Simulation summary

| Formula | Space group | Case | Method | Remark | Electron effective mass [m₀] | observed |
|---|---|---|---|---|---|---|
| Ca2BiInS5 | No. 36 | P = 2 GPa | PBEsol | - | 0.27 | - |
| Sn3Si2GeN8 | No. 8 | P = 10 GPa | LAK | - | 0.32 | - |
| In3GaS4 | No. 8 | -1% (100) biaxial strain | rev-vdW-DF2 | - | 0.15 | - |
| K3SbO4 | No. 218 | - | SCAN | - | 0.49 | - |
| Al2SSe2 | No. 109 | uniaxially strained by -2.4% along [110] | PBEsol | - | 0.38 | - |
| Bi2O2Se | No. 139 | - | HSE06 | - | 0.19 | electron mass = 0.37 m_e (along c) |
| HgCr2O4 | No. 141 | - | PBEsol | doubtful: the gap is so narrow that the bands may be inverted | 0.55 | - |
| C5H5NO3S | P21/c | at 2 GPa | TASK | - | 2.01 | - |
| MoSe2 | P-6m2 | at 1.5 GPa | rev-vdW-DF2 | - | 0.61 | MoSe2 (1H monolayer, P63/mmc): electron mass = 0.8 m_e (monolayer, temperature dependence of Shubnikov-de Haas oscillation amplitude) |
| Mg2CdZnO4 | P3m1 | +2.4% biaxial strain in the (0001) plane, other dimensions held | r²SCAN | - | 0.29 | - |
| La2Si2O7 | No. 227 | - | r²SCAN | - | 0.35 | - |
| orthorhombic PbZrO3 | - | +2% (001) biaxial strain | PBEsol | - | 0.36 | - |
| MnSO4 | Cmcm | +3% shear strain between [010] and [100] | PBEsol | - | 1.73 | - |
| C18H4I4N4S4 | No. 2 | P = 6 GPa | rVV10 | doubtful | 0.74 | - |
| NaFeO3 | No. 148 | - | PBEsol | doubtful | 4.00 | - |
| Hg2Zn3SSe4 | No. 160 | - | r²SCAN | - | 0.06 | - |
| BeAg2SiS4 | No. 1 | - | PBEsol | - | 0.30 | - |
| KScSe2 | P3m1 | - | MGGAC | doubtful | 1.06 | - |
| C18H14O2S2 | No. 2 | P = 4 GPa | rVV10 | doubtful | 0.90 | - |
| K2PdHg2Cl8 | C2/m | - | r2SCAN+rVV10 | doubtful | 1.65 | - |
| C8H6Se2 | P21/c | at 4 GPa | MGGAC | doubtful | 1.61 | - |
| K3Na2AuO2Te | No. 115 | -1% (001) biaxial strain | LDA | - | 1.06 | - |
| ZnS | No. 186 | - | PBEsol | - | 0.17 | ZnS (hexagonal (C6v)): electron mass = 0.28 m_e (single crystal) |
| CaGeS2 | No. 227 | - | mBJ | - | 0.44 | - |